Calculated properties

We ran PBE+U on Mn9K2O19 [C2/m] and found that its largest atomic spin magnetic moment is 3.490 μ_B.
We ran DFT (LDA) on Au4O3S3 [C2] (biaxially strained by +1% in the (001) plane) and found that its energy relative to the unstrained structure is 1.038 meV/atom and its avg. in-plane stress (+ = tension) is 1.184 GPa.
We ran rSCAN on sulvanite-type TaCu3Se4 [P-43m] and found that its directional harmonic mean hole mass ⟨1/mh*⟩⁻¹ is 0.648 mₑ.
We ran HSE06@PBE on 2H-SiC ([1-100], [0001] shear strain component = +2.25%) and found that its calculated energy gap is 3.15 eV. As measured, unstrained SiC (2H, P63mc) has a band gap of 3.3 eV.
We ran PBE+D3(BJ) on ordered MoSe1.75Te0.25 [Pm] (ε_biax = +4.5% in the (001) plane, all other strains zero) and found that its electron effective mass m* is 0.67 mₑ.
We ran CHGNet 0.3.0 (machine-learned potential) on YSc2Al2N5 [R3m] and found that its average volume per atom is 11.0 Å³ per atom.
We ran SevenNet-l3i5 (machine-learned potential) on Sn3SrBa2O9 [P-3m1] (remark: without LO-TO splitting) and found that its highest optical phonon frequency at Γ is 709 cm-1.
When Al2GaN3 [P3m1] (+1% [0001] uniaxial strain) is calculated with PBE+D3 (remark: doubtful), the directional harmonic mean hole mass ⟨1/mh*⟩⁻¹ is 0.567 mₑ.
When IrMn [P4/mmm] (+1.2% biaxial strain in the (001) plane) is calculated with DFT (PBEsol), the average volume per atom is 12.9 Å³ per atom. Experimentally, unstrained IrMn (P4/mmm) has a volume of 13.53 Å³/atom (diffraction).
When Al2NiCo [P21] (external pressure of 9 GPa) is calculated with DFT (r2SCAN), the distance from Al to its farthest first-shell neighbor is 2.826 angstrom and the relative volume variation is -4.556 %.
We ran PET-OMat-S (machine-learned potential) on NiPtGe2 [P21/m] and found that its average volume per atom is 15.3 Å³ per atom.
We ran DFT (LDA) on tetragonal HfO2 (remark: doubtful) and found that its directional harmonic mean hole mass ⟨1/mh*⟩⁻¹ is 1.191 mₑ.
We ran HSE06@PBE on a sheet of PtSnS4 and found that its electron affinity χ is 4.57 eV.
We ran DFT (PBEsol) on Hg3CoO4 [Cm] and found that its DOS near EF (about ±0.4 eV) is 0.373 states/eV per atom and its largest atomic spin magnetic moment is 1.604 μ_B.
We ran DFT (PBEsol) on SnGe2O6 [C2] (remark: doubtful) and found that its directional harmonic mean hole mass ⟨1/mh*⟩⁻¹ is 5.234 mₑ.
We ran DFT (PBE) on TaSiC2 [P63mc] and found that its average volume per atom is 12.4 Å³ per atom.
When ordered Hf0.75Ti0.25O2 [Cmmm] is calculated with DFT (LDA), the formation enthalpy is -3.79 eV atom⁻¹.
We ran HSE06@PBE on a sheet of ordered MoSe0.5Te1.5 (remark: doubtful) and found that its ionization potential is 5.14 eV.
When ordered Sn0.5Ge0.5Se0.5Te0.5 [R3m] (ε_biax = +1% in the (11-20) plane, all other strains zero) is calculated with DFT (PBE), the mean nearest-neighbour (NN) spacing is 2.868 angstrom, the minimum first-shell distance around Se is 2.865 angstrom and the distance from Se to its farthest first-shell neighbor is 3.172 angstrom.
We ran PET-OMat-S (machine-learned potential) on Ni5Co3B4 [Amm2] (biaxially strained by -1% in the (001) plane) and found that its energy relative to the unstrained structure is 2.422 meV/atom and its avg. in-plane stress (+ = tension) is -4.540 GPa.
When ordered Ge0.25Si0.75 [C2/m] (external pressure of 4 GPa) is calculated with HSE06@PBE, the calculated energy gap is 1.00 eV.
We ran rev-vdW-DF2 on ordered W0.5Mo0.5Te2 [P-6m2] and found that its average volume per atom is 25.4 Å³ per atom.
We ran DFT (PBE) on ZnMg6S7 [R-3m] (remark: doubtful) and found that its directional harmonic mean hole mass ⟨1/mh*⟩⁻¹ is 1.053 mₑ.
When ZrGeO4 [R-3m] is calculated with MACE-MPA-0 (machine-learned potential) (remark: doubtful: it relaxed to a cell whose proportions differ from the given one's by over 8%), the formation enthalpy is -2.31 eV atom⁻¹.